{"formula": "BeCdTe2", "sg": "Pna21", "xc": "HSE06", "cell volume per atom [Å^3/atom]": 28.0}
{"formula": "Al3Pt4Ca2 (010)", "sg": "Cmce", "xc": "r2SCAN", "energy of fluorine adsorption with the regularized-restored SCAN (r²SCAN) functional [eV]": -2.097}
{"formula": "IrIn15Se16S8", "sg": "Cm", "xc": "r2SCAN+rVV10", "modulus of rigidity (G) [GPa]": 8, "tensile modulus [GPa]": 21}
{"formula": "cubic Sc2O3", "observed": "volume = 11.80 Å³/atom (diffraction)", "xc": "r2SCAN", "cell volume per atom [Å^3/atom]": 11.9}
{"formula": "Co2NbY2 (112)", "sg": "Immm", "xc": "r2SCAN", "WF [eV]": 3.66}
{"formula": "W2TiO8 (010)", "sg": "P2/c", "xc": "r2SCAN", "E_surf [J/m²]": 0.28}
{"formula": "In3AlP4", "sg": "P-43m", "observed": "In3AlP4 (alloy, P63mc): band gap = 2.05 eV (nanostructure, 300 K, cathodoluminescence)", "xc": "HSE06", "theoretical min. direct gap [eV]": 2.02, "theoretical band gap with SOC [eV]": 1.99, "calculated density [g/cm³]": 4.24, "decomposition energy ΔEd (compound minus competing phases) [meV/atom]": 11}
{"formula": "chalcopyrite SnZnAs2", "sg": "I-42d", "observed": "formation enthalpy = -58.6 kJ/mol", "xc": "r2SCANh", "ΔHf [eV per atom]": -0.28}
{"formula": "MgCu2-type Ni2Y (100)", "xc": "the study of adsorption in HSE06+D4 (starting from r2SCAN's structures)", "HSE06+D4 adsorption energy of hydrogen [eV]": -1.13}
{"formula": "Bi3InZr5", "sg": "P63/mcm", "xc": "r2SCAN", "bulk modulus B [GPa]": 103}
{"formula": "Sn8Pd40ScY7", "sg": "I4/mmm", "xc": "r2SCAN", "magnetic moment [μ_B/atom]": 0.00}
{"formula": "BaSrTa2O7", "sg": "Cmcm", "xc": "r2SCAN+rVV10", "ΔHf [eV per atom]": -3.36}
{"formula": "PbS3 (10-2)", "sg": "P21/m", "xc": "r2SCAN+rVV10", "E_surf [J/m²]": 0.25}
{"formula": "GaInZnO4", "sg": "R3m", "case": "Fe_Ga", "xc": "r2SCAN, against HSE06's band edges", "donor ionization energy [eV]": 1.65, "trap depth of the deepest defect level, relative to the nearest band edge [eV]": 1.36, "defect-related photoluminescence (PL) peak energy [eV]": 0.76, "defect capture barrier Eb (classical) [eV]": 0.16}
{"formula": "zinc-blende SiC", "case": "S_C", "xc": "the study of a defect in HSE06 (with r2SCAN's lattice and size correction)", "donor level below the CBM (HSE06) [eV]": 0.00, "ionisation energy of the defect's deepest level with respect to the nearer band edge (HSE06) [eV]": 0.31}
{"formula": "IrNi4Zr", "sg": "F-43m", "xc": "r2SCAN", "calculated density [g/cm³]": 11.41, "decomposition energy ΔEd (compound minus competing phases) [meV/atom]": -9, "cohesive energy Ec [eV per atom]": 5.63, "density of states at the Fermi level [per eV per atom]": 0.69}
{"formula": "GaLa2Te", "sg": "Cmcm", "xc": "r2SCAN", "modulus of rigidity (G) [GPa]": 30, "tensile modulus [GPa]": 76}
{"formula": "Tc2ReTi3", "sg": "P4/mmm", "xc": "r2SCAN", "cell volume per atom [Å^3/atom]": 14.8}
{"formula": "V3SiN", "sg": "Cmcm", "xc": "r2SCAN", "bulk modulus B [GPa]": 237}
{"formula": "Sc3AsTe3", "sg": "P21/m", "xc": "r2SCAN", "cell volume per atom [Å^3/atom]": 27.1}
{"formula": "La5As4Te", "sg": "Immm", "xc": "r2SCAN+rVV10", "bulk modulus B [GPa]": 70}
{"formula": "Ta3MoS8", "sg": "Cm", "xc": "r2SCAN+rVV10", "magnetic moment [μ_B/atom]": 0.00}
{"formula": "alpha-Sr2CuB2O6", "xc": "r2SCAN", "remark": "the magnetic order is undecided", "highest magnetic moment on any atom [Bohr magnetons]": 0.66, "net magnetization [T]": 0.09, "ferromagnetic stabilization energy relative to the lowest competing magnetic order [meV per magnetic atom]": 0.0}
{"formula": "AlMgY (11-21)", "sg": "P-62m", "xc": "the study of a molecule's splitting in DFT (r2SCAN, on a path from the gas that only a learned potential relaxed)", "remark": "on the MgAl side of (11−21)", "dissociative adsorption barrier of gas-phase H2 (r2SCAN) [eV]": 0}